ordered Cd0.5Zn0.5S0.5Se0.5 in P3m1, +1.5% biaxial strain in the (0001) plane; PBEsol+D3; computed band gap: 0.7 eV [experimental value: Cd0.5Zn0.5S0.5Se0.5 (wurtzite, P63mc): band gap 2.43 eV (film, 300 K, optical transmission)]
paraelectric NbLiO3 in R-3c; optB88-vdW; mean electron effective mass: 0.57 electron masses
Ru4IrNi3 intermetallic in Fmm2, -2% biaxial strain in the (010) plane; DFT-PBEsol; volume: 12 Å³ per atom
tungsten nitride (WN) in P63mc; DFT (r2SCAN); volume: 12 Å³ per atom [experimental value: WN (P-6m2): volume 10.23 Å³/atom (diffraction)]
AlGa3N3P in P3m1; DFT-PBE; lattice constant a: 3.361 Å; lattice constant c: 11.17 Å; density: 4.696 g/cm³; mean distance to the nearest neighbour: 1.995 Å
ordered MgSn0.5Ge0.5O3 in R3; DFT-PBE; mean electron effective mass: 0.30 electron masses
indium aluminum phosphide (In5AlP6) in P-4m2, at 6 GPa; DFT-PBEsol; hole mass (harmonic mean over directions): 0.205 m_e
TaBiP2Cl2 in P-6m2; LDA (VWN); density of states within about 0.2 eV of the Fermi level: 0.555 states/eV per atom
NbWO5 in Pmmm; DFT-PBE; density: 6.145 g/cm³; mean distance to the nearest neighbour: 1.927 Å; lattice constant a: 3.848 Å; lattice constant b: 3.882 Å; lattice constant c: 12.90 Å; mean distance from the Nb site to its 2 nearest neighbours: 1.912 Å
Mg2Gd2Al intermetallic in Fdd2; PBE+U; lattice constant a: 10.74 Å; lattice constant b: 15.46 Å; lattice constant c: 6.355 Å
KMgYN2 in P-4m2, at 4 GPa; DFT-PBEsol (remark: doubtful); hole mass (harmonic mean over directions): 2.610 m_e
tin carbide (SnC) in P63mc, +1% biaxial strain in the (0001) plane; DFT-PBEsol; mean electron effective mass: 0.08 electron masses
hafnium tungsten titanium oxide (HfWTi2O8) in Cmm2; DFT-PBE (remark: doubtful: it includes the strain energy of another functional's geometry); formation energy: -2.8 eV per atom
Ga3AlAs3Sb in Cm, -0.8% uniaxial strain along [001]; HSE06@PBE; computed smallest direct gap: 1.108 eV
β-NaFeO2-type ZnGeN2, +2.4% biaxial strain in the (001) plane, other dimensions held; CHGNet 0.3.0+D3(BJ) (machine-learned potential); energy relative to the unstrained cell: 14.39 meV/atom; mean in-plane stress, positive in tension: 7.876 GPa
Mn3Fe2Ni5 intermetallic in P4/mmm, -0.75% biaxial strain in the (001) plane; DFT-PBE; lattice constant a: 2.954 Å; lattice constant c: 13.77 Å; density: 7.878 g/cm³; mean distance to the nearest neighbour: 2.494 Å; shortest distance from Ni to its first shell of neighbours: 2.450 Å; longest distance from Ni to its first shell of neighbours: 2.954 Å
ordered GeS0.4Se0.2Te0.4 in I4mm; MACE-MPA-0 (machine-learned potential); lowest optical phonon at the zone centre (negative if imaginary): -110.3 cm⁻¹
Sn3Se2Te in P-3m1, +0.75% biaxial strain in the (0001) plane; DFT-PBEsol; strain normal to the (0001) plane: -0.838 %
ordered Sn0.125Si0.875 in P3m1, +2% biaxial strain in the (0001) plane; GFN1-xTB (tight binding); volume: 24 Å³ per atom
yttrium scandium aluminum nitride (YSc2Al3N6) in C2/m; PET-OMAD-S (machine-learned potential); lowest optical phonon at the zone centre (negative if imaginary): -196.0 cm⁻¹
PbSiGe2 in P3m1, at 1.5 GPa; TPSS; computed band gap: 0.0 eV
lutetium tantalum oxide (LuTaO4) in Pc; DFT-PBEsol; bulk modulus: 161 GPa
titanium tantalum niobium oxide (TiTa2NbO8) in Immm, at 2 GPa; DFT-PBEsol; volume: 11 Å³ per atom
rock-salt SnTe in Fm-3m, at 3 GPa; MACE-MPA-0 (machine-learned potential); volume: 31 Å³ per atom [experimental value: SnTe (Fm-3m) at ambient pressure: volume 31.11 Å³/atom (diffraction)]
Al3B5N8 in Pmm2, at 3 GPa; rev-vdW-DF2; longest distance from N to its first shell of neighbours: 1.711 Å; change in volume: -6.583 %
Au2PtSnO4 in P-3m1; MACE-MPA-0 (machine-learned potential); bulk modulus: 104 GPa
Sr2ZrTiO6 in Fm-3m; DFT-PBE (remark: doubtful: it includes the strain energy of another functional's geometry); formation energy: -3.2 eV per atom
In8AsPSb6 in Imm2, +0.75% uniaxial strain along [100]; DFT-PBE; volume: 34 Å³ per atom
gallium aluminum indium nitride (Ga3AlIn2N6) in P31m, +3% uniaxial strain along [1-100]; DFT (r2SCAN); mean transverse strain: -0.813 %
GeSiCSn in Pmm2, at 10 GPa; DFT-PBEsol; volume: 16 Å³ per atom
NbInS2Se2 in P3m1; PBE+D3(BJ); density of states within about 0.2 eV of the Fermi level: 0.887 states/eV per atom
niobium rhenium sulfide (NbReS4) in P-6m2; PBE+D3(BJ); volume: 18 Å³ per atom